Calculated properties

- I8BrCl3 [P1], -2.25% biaxial strain in the (100) plane, other dimensions held: rVV10 (remark: without LO-TO splitting) highest zone-center phonon frequency 289 cm⁻¹
- ordered Ca2SiSe3.5S0.5 [Pm, no. 6], -0.8% biaxial strain in the (100) plane: GGA-PBEsol (remark: without LO-TO splitting) highest zone-center phonon frequency 477 cm⁻¹
- LaNiN [P42/mmc, no. 131]: HSE06 density of states within about 0.2 eV of the Fermi level 0.093 states/eV per atom
- Ga4Al3NAs6 [R3m, no. 160], on the lattice of Ga4Al3NP6: r2SCAN+D3(BJ) calculated band gap 0.37 eV
- A15 Nb3Ir, +0.5% biaxial strain in the (001) plane: HSE06 lowest optical phonon at the zone centre (negative if imaginary) 120.9 cm⁻¹
- iron tetranitride [P-1, no. 2]: TM net magnetic moment 0.00 μB per atom
- Na3InP2 [Ibam, no. 72], -2% biaxial strain in the (001) plane: GGA-PBEsol volume 23.9 Å³ per atom [experimental value: unstrained Na3InP2 (P21/c): volume = 22.15 Å³/atom (diffraction)]
- ZnInAl [P4/nmm, no. 129]: GGA-PBEsol density of states within about 0.2 eV of the Fermi level 0.369 states/eV per atom, shear modulus (Hill average) 20.08 GPa, Young's modulus (Hill average) 54.37 GPa, elastic constant C11 83.49 GPa, elastic constant C12 48.13 GPa, elastic constant C13 46.72 GPa
- LuO2 [C2/m, no. 12]: PBEsol0+SOC calculated band gap 6.56 eV
- InGa2SbAs4 [Pmm2, no. 25]: r²SCAN (remark: without LO-TO splitting) highest zone-center phonon frequency 245 cm⁻¹
- BaAgZn2Ga [Imm2, no. 44], at 4 GPa: GGA-PBEsol volume 20.5 Å³ per atom
- Ge2SiC [Pmm2, no. 25], +3% biaxial strain in the (001) plane: WC density of states within about 0.2 eV of the Fermi level 0.212 states/eV per atom, mean Fermi velocity 8.742 10⁵ m/s
- TiNi5 [Cmmm, no. 65]: r²SCAN density of states within about 0.2 eV of the Fermi level 1.028 states/eV per atom
- AuAg [P-6m2, no. 187]: LDA formation energy -0.03 eV per atom [experimental value: Ag0.5Au0.5 (alloy, Fm-3m): formation enthalpy = -0.95 kcal/mol (solid solution)]
- NaRuF6 [R-3]: r²SCAN (remark: doubtful: two programs disagree under PBEsol) lattice constant a 5.232 Å, lattice constant c 14.72 Å [experimental value: a = 5.31, c = 14.77 Å (powder XRD)]
- hexagonal titanium diboride, +1.2% biaxial strain in the (10-10) plane: LDA density of states within about 0.2 eV of the Fermi level 0.141 states/eV per atom
- Au9CdIn2 [P-3m1, no. 164]: HSE06 volume 18.3 Å³ per atom
- LaPdZnGe2 [I-4m2, no. 119], +2% biaxial strain in the (110) plane: HSE06 lowest optical phonon at the zone centre (negative if imaginary) 44.75 cm⁻¹
- potassium hexafluorotantalate [Fm-3m, no. 225], on the lattice of TlTaF6: r²SCAN (remark: doubtful: two programs disagree under PBEsol) lowest optical phonon at the zone centre (negative if imaginary) 47.17 cm⁻¹
- fluorite-type cobalt disilicide [Fm-3m, no. 225], +4.5% shear strain between [110] and [001]: r²SCAN (remark: without LO-TO splitting) highest zone-center phonon frequency 360 cm⁻¹
- Mg4S2SeTe [Amm2]: r²SCAN lowest optical phonon at the zone centre (negative if imaginary) 52.48 cm⁻¹
- monoclinic dicopper tin trisulfide, +1% uniaxial strain along [001], other dimensions held: GGA-PBEsol energy relative to the unstrained cell 0.741 meV/atom, uniaxial stress, positive in tension 1.208 GPa
- ordered HgS0.25Se0.25Te0.5 [R-3m, no. 166], at 1.5 GPa: rev-vdW-DF2 density of states within about 0.2 eV of the Fermi level 0.579 states/eV per atom
- KYS2 [P63/mmc]: GGA-PBEsol lowest optical phonon at the zone centre (negative if imaginary) 47.56 cm⁻¹, mean lattice thermal conductivity at 300 K 4.967 W/(m K), lattice thermal conductivity across the c axis at 300 K 6.223 W/(m K), lattice thermal conductivity along the c axis at 300 K 2.455 W/(m K), mean lattice thermal conductivity at 300 K with a single isotope of each element 5.003 W/(m K)
- Cs5AuO2Te [P4/mmm, no. 123]: HSE06 calculated smallest direct gap 2.241 eV
- Cs2LiInI4 [P2/m, no. 10]: mBEEF (remark: doubtful: it relaxed to a cell whose proportions differ from the given one's by over 8%) hole mass (harmonic mean over directions) 1.001 m_e
- Sr3PdAl3Ge2 [P-62m, no. 189]: r²SCAN formation energy -0.57 eV per atom
- Ag3NbS2TeSe [Cm, no. 8], +2% biaxial strain in the (001) plane: HISS calculated band gap 2.26 eV
- calcium telluride [P63/mmc, no. 194], +1.5% uniaxial strain along [1-100]: GGA-PBEsol calculated band gap 1.42 eV [experimental value: unstrained CaTe (Fm-3m): optical gap = 4.1 eV]
- Ti2MnRu [Fm-3m, no. 225]: r²SCAN (remark: doubtful) net magnetic moment 0.17 μB per atom
- BaCaOS [P63mc, no. 186]: GGA-PBEsol volume 25.1 Å³ per atom
- Pb3ZnS3Se [P3m1, no. 156]: LDA+SOC (remark: doubtful: it includes the strain energy of another functional's geometry) formation energy -0.37 eV per atom